Q: What does DFT-PBEsol give for a two-dimensional structure of HfMoTe4 (same cell size and shape as TiMoTe4) (remark: doubtful)?
A: The DOS near EF (about ±0.2 eV) is 0.467 states/eV per atom.

Q: What does DFT (LDA) give for YAl3O6 (R3) (uniaxially strained by -1.2% along [0001]) (remark: without LO-TO splitting)?
A: The highest-frequency Γ mode without LO–TO splitting is 770 1/cm.

Task: estimate the optB88-vdW result for WVC2 (Pmm2) (under biaxial strain of +1% in the (001) plane).
Answer: atomic volume 10.1 Å³/atom

Q: What does SevenNet-l3i5 (machine-learned potential) give for TiWO4 (Pc)?
A: The modulus of rigidity (Hill average) is 63.87 GPa, the polycrystalline Young's modulus (Hill) is 167.7 GPa, the VRH Poisson's ratio is 0.313, the polycrystalline longitudinal sound velocity is 5.577 km s⁻¹, the speed of sound (shear waves, polycrystal) is 2.909 km s⁻¹ and the Debye temperature from elastic constants is 437.8 K.

Q: What does DFT-PBE give for ScVAlAs (Pm) (+2.25% shear strain between [100] and [010])?
A: The DOS near EF (about ±0.2 eV) is 0.481 states/eV per atom.

Q: What does CHGNet 0.3.0 (machine-learned potential) give for paraelectric LiTaO3 (uniaxially strained by -1% along [0001])?
A: The energy relative to the unstrained structure is 0.526 meV/atom and the uniaxial stress σ (positive in tension) is -1.528 GPa.

Q: What does DFT (r2SCAN) give for Co2PtNiSi4 (Pm) (uniaxially strained by +2.4% along [010])?
A: The DOS near EF (about ±0.2 eV) is 0.167 states/eV per atom, the energy relative to the unstrained structure is 3.800 meV/atom and the uniaxial stress σ (positive in tension) is 4.444 GPa.

Q: What does GFN1-xTB (tight binding) give for 3R-MoSe2 (R3m) (remark: doubtful: it relaxed to a cell whose proportions differ from the given one's by over 8%)?
A: The wavenumber of the lowest-lying optical phonon at the Brillouin zone centre (negative if imaginary) is 131.2 1/cm.

Task: estimate the r²SCAN+rVV10 result for BaPbSn2O6 (P4/mmm) (uniaxially strained by -1.6% along [110]).
Answer: atomic volume 13.6 Å³/atom

Q: What does vdW-DF give for WC-type TaN?
A: The wavenumber of the lowest-lying optical phonon at the Brillouin zone centre (negative if imaginary) is 501.6 1/cm.

Task: estimate the DFT-PBEsol result for NaIn5S8 (F-43m).
Answer: atomic volume 23.3 Å³/atom

As measured, MoN (P63mc) has a volume of 10.01 Å³/atom (diffraction).
Q: What does DFT-PBE give for delta2-MoN?
A: The atomic volume is 10.1 Å³/atom.

Q: What does MACE-MPA-0 (machine-learned potential) give for In3Al2P5 (Imm2)?
A: The bulk modulus is 83 GPa.

Q: What does PBE+D3 give for Mg (R-3m)?
A: The DOS near EF (about ±0.2 eV) is 0.343 states/eV per atom and the structural energy difference ΔE relative to the hcp phase is 5.64 meV/atom.

Task: estimate the DFT-PBEsol result for NaHZnSiO4 (P212121) (+2.25% biaxial strain in the (100) plane).
Answer: atomic volume 11.9 Å³/atom

Q: What does r²SCAN+SOC give for Ag3Zn3Pb2 (Pmm2) (on the lattice of Ag3Zn3Sn2)?
A: The computed energy gap is 0.00 eV.

Q: What does DFT-PBEsol give for TeSe3 (P4/mmm) (-0.8% uniaxial strain along [001]) (remark: without LO-TO splitting)?
A: The highest-frequency Γ mode without LO–TO splitting is 166 1/cm.

Task: estimate the PBE+D3(BJ) result for SnSSe (P3m1) (under biaxial strain of +1.6% in the (0001) plane).
Answer: me* 0.32 m_0

In experiments on WO3 (P21/c), the electron mass is 0.9 m_e (298 K, approximate value).
Task: estimate the DFT (r2SCAN) result for WO3 (P-421m) (remark: doubtful).
Answer: me* 0.37 m_0

Experimentally, AlAs (cubic, F-43m) has a density of 3.76 g/cm³ (300 K).
Task: estimate the DFT (r2SCAN) result for wurtzite AlAs (P63mc).
Answer: mass per unit volume 3.699 g/cm^3, mean NN distance 2.456 Å, length of lattice vector a 4.005 Å, c 6.588 Å and ⟨dNN⟩ (As site, 4-fold coordination) 2.458 Å

Task: estimate the DFT-PBEsol result for PdNi3Sn4 (Pm) (+1% biaxial strain in the (100) plane).
Answer: atomic volume 17.1 Å³/atom

Task: estimate the DFT (LDA) result for PtNiSi (F-43m) (under 5 GPa).
Answer: DOS near EF (about ±0.2 eV) 0.609 states/eV per atom and avg. Fermi velocity vF 6.641 10⁵ m/s

Q: What does DFT-PBE give for CrFeB2 (I41md) (uniaxially strained by +1% along [110])?
A: The ⟨ε⊥⟩ is -0.187 %.

Q: What does DFT (LDA) give for Pd5InAs (P4/mmm) ((001) plane strained biaxially by +3%, remaining dimensions unchanged)?
A: The DOS near EF (about ±0.2 eV) is 0.184 states/eV per atom.

Task: estimate the PBE+U result for double perovskite Lu2MnNiO6.
Answer: length of lattice vector a 5.174 Å, lattice constant b 5.530 Å, c 9.055 Å and conventional-cell β 124.2 °

Q: What does DFT-PBE give for Rb2FeZn4Sb4 (Cmcm)?
A: The formation energy per atom is -0.12 eV per atom.

Task: estimate the DFT-PBEsol result for Si3C (P-4m2) (remark: without LO-TO splitting).
Answer: highest-frequency Γ mode without LO–TO splitting 620 1/cm

Q: What does DFT (LDA) give for TiHfGe2 (Cmmm) (at 5 GPa) (remark: doubtful)?
A: The avg. Fermi velocity vF is 3.971 10⁵ m/s.

Task: estimate the DFT-PBEsol result for SnSiC2 (P63mc) (+1.5% shear strain between [1-100] and [0001]) (remark: doubtful).
Answer: me* 0.31 m_0

Task: estimate the DFT (r2SCAN) result for RbK5I6 (C2/m).
Answer: me* 0.34 m_0

Q: What does LAK give for YAlN2 (R3m)?
A: The me* is 0.27 m_0.

Q: What does DFT-PBE give for Li8SeS3 (Pm-3m)?
A: The formation energy per atom is -1.33 eV per atom.